Calculated properties

GaTe, freestanding sheet | GGA-PBEsol | E_vac − E_CBM 3.5 eV
CsBiF6 (R-3) | HSE06@PBE | calculated smallest direct gap 5.328 eV
CsCdI2Br (Fmmm) | PBE+SOC | conduction-band effective mass 0.25 m_0
HfZrN2 (Cm) | SevenNet-l3i5 (machine-learned potential) | V/N 12 Å^3/atom
CuAu-ordered AgInSe2, +3% biaxial strain in (110), no Poisson relaxation | GGA-PBEsol | mean nearest-neighbor separation 2.658 angstrom | distance from selenium to the closest atom in its first coordination shell 2.658 angstrom | longest Se–neighbour distance in the first coordination sphere 2.659 angstrom
In2GaAlO6 (R3) | GGA-PBE | formation energy -1.9 eV/atom
K2CdZnSb2 (P-6m2) | r²SCAN | formation energy -0.5 eV/atom
zinc-blende CuCl | rev-vdW-DF2 | bulk modulus B0 55 GPa; vs experimental value: bulk modulus = 39.3 GPa (sphalerite)
La2Pt3Pd3 (P-4m2), -2% biaxial strain in the (100) plane | LDA | calculated bandgap energy 0.0 eV
SnSi7 (Cm), +1.5% [100] uniaxial strain | r²SCAN | calculated bandgap energy 0.4 eV
LiPbTiH6 (F-43m), under biaxial strain of +1% in the (001) plane | PET-OMat-S (machine-learned potential) | strain-induced change in total energy 0.524 meV per atom | mean biaxial stress (tension positive) 0.708 GPa
NbO2 (I4_1/amd), under biaxial strain of +1.5% in the (001) plane | PET-OMat-S (machine-learned potential) | strain-induced change in total energy 10.25 meV per atom | mean biaxial stress (tension positive) 8.494 GPa
In3GaSe3S (P3m1) | PBEsol+D3 | hole eff. mass (directional harmonic avg.) 0.137 m_0
Li3N (P6/mmm), +1% biaxial strain in the (0001) plane | GGA-PBE | calculated smallest direct gap 1.303 eV
Sc4GaAlAs6 (P3m1), lattice fixed to that of In4GaAlAs6 | GGA-PBE | calculated smallest direct gap 0.925 eV
TaRuCoAl (P4mm) | GGA-PBEsol | DOS near EF (about ±0.2 eV) 0.568 states/eV per atom | ⟨vF⟩ 3.289 10⁵ m/s
TiMoAlC (P-3m1), under biaxial strain of +2% in the (0001) plane | GGA-PBEsol | lowest ω_opt(Γ) (< 0 if imaginary) 94.45 cm^-1
CoNi7Al8 (Pmmm) | LAK (remark: doubtful: it includes the strain energy of another functional's geometry) | formation energy -0.6 eV/atom
InCrO3 (R3c) | HSE | calculated bandgap energy 3.4 eV
ZrPt (Pm-3m) | GGA-PBE | DOS near EF (about ±0.2 eV) 1.018 states/eV per atom | ⟨vF⟩ 5.522 10⁵ m/s
HfZr2O6 (P-3m1), at 4 GPa | GGA-PBEsol | V/N 11 Å^3/atom
alpha-cristobalite GeO2 (P41212), -0.8% biaxial strain in the (110) plane | GGA-PBEsol | calculated smallest direct gap 3.372 eV; vs experimental value: unstrained GeO2 (rutile, P42/mnm): band gap = 4.68 eV (10 K, optical absorption)
L10 AgAu (P4/mmm) | optB88-vdW | DOS near EF (about ±0.2 eV) 0.295 states/eV per atom | ⟨vF⟩ 12.18 10⁵ m/s
Cr3Ge (Pm-3m), under biaxial strain of -2.25% in the (111) plane | GGA-PBEsol | ⟨vF⟩ 2.331 10⁵ m/s | strain-induced change in total energy 12.49 meV per atom | mean biaxial stress (tension positive) -7.046 GPa
HfSiC2 (P3m1), under biaxial strain of -1% in the (11-20) plane | GGA-PBE | conduction-band effective mass 0.55 m_0
Ti3VO8 (Immm), -1% [010] uniaxial strain | GGA-PBE | longest O–neighbour distance in the first coordination sphere 2.001 angstrom | mean strain normal to the load axis 0.140 %
rock-salt PbTe (Fm-3m), at p = 6 GPa | GW (G0W0 from PBE) | calculated smallest direct gap 0.584 eV; vs experimental value: PbTe (rocksalt, Fm-3m) at ambient pressure: smallest direct gap = 0.32 eV (300 K)
Ge3Si11 (Imm2), uniaxial [100] strain of +3%, laterally clamped | GFN1-xTB (tight binding) | strain-induced change in total energy 8.588 meV per atom | uniaxial stress (+ tensile, − compressive) 3.924 GPa
Fe2OSe (R-3m) | GGA-PBEsol (remark: not the ground state) | D_calc 6.972 g/cc | mean nearest-neighbor separation 2.216 angstrom | lattice parameter along the a axis 3.272 angstrom | lattice parameter c 15.93 angstrom | mean bond length between the Se site and its 6 nearest neighbours 2.567 angstrom
CdGeCO (P3m1) | r2SCAN+rVV10 | formation energy 0.4 eV/atom
W6PdZn (P4/mmm), -1.6% uniaxial strain along [110] | GGA-PBE | DOS near EF (about ±0.2 eV) 0.623 states/eV per atom | strain-induced change in total energy 2.405 meV per atom | uniaxial stress (+ tensile, − compressive) -2.830 GPa
Ga3Al3NAs5 (Pmm2), under biaxial strain of -1.6% in the (001) plane | MACE-MPA-0 (machine-learned potential) | strain-induced change in total energy 2.883 meV per atom | mean biaxial stress (tension positive) -1.373 GPa